First-principles data

| Compound | Symmetry | Case | Method | Remark | Static ε_r | experiment |
|---|---|---|---|---|---|---|
| ordered Mg0.5Zn0.5Te | P-4m2 | ε_biax = +1% in the (001) plane | PBEsol | - | 9.7 | - |
| β-germanium(IV) nitride | P6_3/m | ε_biax = +2% in the (0001) plane | PBE | - | 10.5 | Ge3N4 (phase not stated): static permittivity = 6.5 (film) |
| beta-quartz silicon dioxide | - | ε_biax = +1.2% in the (0001) plane | PBE | - | 4.5 | unstrained SiO2 (amorphous, vitreous silica): static permittivity = 4 |
| C | Fd-3m | +3% biaxial strain in the (001) plane | PBEsol | - | 6.0 | unstrained C (Fd-3m): static permittivity = 5.7 (roughly) |
| AgYO2 | P6_3/mmc | - | PBE | - | 11.0 | - |
| ordered Mg0.5Zn0.5O | P3m1 | ε_biax = +3% in the (0001) plane | PBEsol | - | 8.4 | - |
| In2Sc2YN5 | Immm | ε_biax = +1.6% in the (001) plane | PBE | doubtful | 90.8 | - |
| zirconium orthosilicate | I-4m2 | - | PBE | - | 35.9 | ZrSiO4 (phase not stated): static permittivity = 12.5 (approximate value) |